First-principles data

compound, space group, case, method, remark, calculated lowest direct band-gap energy E_dir [eV], experiment
BaSr2Zr3O9, P-3m1, -, DFT-r2SCAN, -, 4.034, -
ordered Ge0.5Si0.5O2, No. 5, +3% biaxial strain in the (010) plane, DFT-HSE06, -, 5.407, -
calcite-type scandium orthoborate, -, -, DFT-HSE06, -, 6.222, -
Sn4SSe2Te, No. 8, -, HSE06@PBE, doubtful: the gap is so narrow that the bands may be crossed or inverted, 0.189, -
Cs3BiSbI9, No. 156, on the lattice of Cs3BiSbBr9, HSE06@PBE, -, 1.945, -
SnZnO2, No. 99, -, r2SCAN+rVV10, -, 2.015, -
ordered Si0.5Ge0.5, No. 160, -, HSEsol, -, 1.114, -
tin(IV) oxide, No. 87, +1.6% uniaxial strain along [001], vdW-DF-cx, -, 1.482, SnO2 (P42/mnm): band gap 3.6 eV (n-type)
orthorhombic ZnSiN2, Pna21, -, WC, -, 3.429, -
ordered MoSe1.5Te0.5, No. 156, -, GW (G₀W₀@LDA), doubtful, 1.155, "MoSe1.5Te0.5 (alloy, P63/mmc): optical gap 1.42 eV (1 layer, photoluminescence peak)"
MgZnO2, P-3m1, -2.4% uniaxial strain along [11-20], HSE06@PBE, -, 3.759, "MgZnO2 (alloy, P63mc): band gap 4.5 eV (film)"
ordered Hf0.5Ti0.5O2, No. 11, -, DFT-r2SCAN, -, 3.239, -